DFT results

With DFT-PBEsol, we obtain for Ba4InSnSb2O12 in R-3m an average volume per atom of 14.4 Å³/atom.
With DFT-r2SCAN, we obtain for TlAgAl2Si2O8 in R3 an average volume per atom of 17.9 Å³/atom.
Calculations on the (100) surface of AlCrP2O2N4 in P2_1/m with DFT-r2SCAN yield a specific surface energy of 0.99 J/m^2.
With vdW-DF3-opt2, we obtain for TaS in Pnma (no spin) a formation energy from the elements of -0.83 eV per atom.
With DFT-r2SCAN, we obtain for Cu2GeTe2S in Imm2 a bulk elastic modulus of 61 GPa.
With isotropic Eliashberg theory in r2SCAN, we obtain for Nb4CoNi in P4/mcc (spin-orbit: if heavy) a r2SCAN superconducting transition temperature from isotropic Eliashberg theory including any spin-orbit correction of 3.5 K.
With r2SCAN+rVV10, we obtain for ZnAlSbTe in R3m a κph,a (300 K, r2SCAN BTE) of 16.90 W/m·K, a r2SCAN lattice thermal conductivity κL in the b direction at 300 K from the phonon Boltzmann equation of 16.90 W/m·K, a lattice contribution to the c-axis thermal conductivity at 300 K from Boltzmann transport theory at the r2SCAN level of 15.71 W/m·K, a phonon mean free path at 50% cumulative lattice thermal conductivity at 300 K (BTE, r2SCAN) of 100.5 nm, an average LTC at 300 K excluding isotope scattering, from r2SCAN Boltzmann transport calculations of 17.10 W/m·K and a r2SCAN BTE 4ph share of heat-carrying phonon scattering at T = 300 K of 15.8 %.
Calculations on CrVO4 in Pmn21 with r2SCAN+U (remark: without LO-TO splitting) yield a highest phonon wavenumber at q = 0 (without LO–TO splitting) of 807 cm⁻¹. Experimentally, CrVO4 (Cmcm) has a highest zone-centre phonon of 930 cm⁻¹ (powder, Raman spectroscopy).
Calculations on SrCaCo2N2 in P4/mmm with DFT-r2SCAN yield a maximum atomic magnetic moment μ_max of 1.36 Bohr magnetons, a magnetic polarization J of 0.00 T and an energy change from FM to the most stable non-FM ordering of -326 meV per magnetic atom.
With DFT-r2SCAN, we obtain for the (331) surface of InTaO3 in Fd-3m a specific surface energy of 0.98 J/m^2.
With an optimally tuned hybrid (PBE-based), we obtain for CuPt-ordered InGaP2 in R3m a tuned amount of Fock exchange in the short range of 22.6 % and a spread of the WF selected for tuning of 3.62 Å².
With DFT-r2SCAN, we obtain for Y4Al4O11 in P1 a formation energy from the elements of -3.46 eV per atom.